At the AM05 level, Ni (nickel) (ferromagnetic) shows a magnetic moment of 0.64 μB/atom. Experimentally, Ni (fcc, Fm-3m) has a saturation moment per atom of 0.61 μB.
At the PBE+D3(BJ) level, VPtTe4 (vanadium platinum telluride) (space group #10) shows a magnetic moment of 0.27 μB/atom.
According to WC, PtPdMn2 intermetallic (space group #12) (remark: not the ground state) has a magnetic moment of 2.02 μB/atom.
At the DFT-PBE level, LaNi8Zn3 (space group I41/amd) shows a magnetic moment of 0.00 μB/atom.
According to vdW-DF-C09, CrMoS6 (space group P4/mmm) (at 4 GPa) has a magnetic moment of 0.09 μB/atom.
According to DFT-PBEsol, TaNb3Co8 intermetallic (space group #160) (+2% (0001) biaxial strain) has a magnetic moment of 0.22 μB/atom.
At the rSCAN level, CeRu2Si2 (cerium ruthenium silicide) (space group #139) (-3% (100) biaxial strain) shows a magnetic moment of 0.03 μB/atom.
At the PBE+U level, TlMnGeO4 (space group #62) shows a magnetic moment of 0.68 μB/atom.
At the DFT-PBEsol level, CoS2 (cobalt disulfide) (space group #205) shows a magnetic moment of 0.28 μB/atom. In experiments on it, the saturation moment per atom is 0.3 μB (cubic pyrite).
At the DFT-PBE level, Mn3Co3Pt2 intermetallic (space group #115) (under uniaxial strain of +0.5% in the [001] direction) shows a magnetic moment of 1.82 μB/atom.
At the DFT-PBEsol level, Ba2NdSbO6 (space group R-3) (-2.4% uniaxial strain along [0001]) shows a magnetic moment of 0.30 μB/atom.
At the DFT-PBE level, Mn2CoGaN (manganese cobalt gallium nitride) (space group #123) (shear strain of +2.25% between the [100] and [001] directions) shows a magnetic moment of 0.55 μB/atom.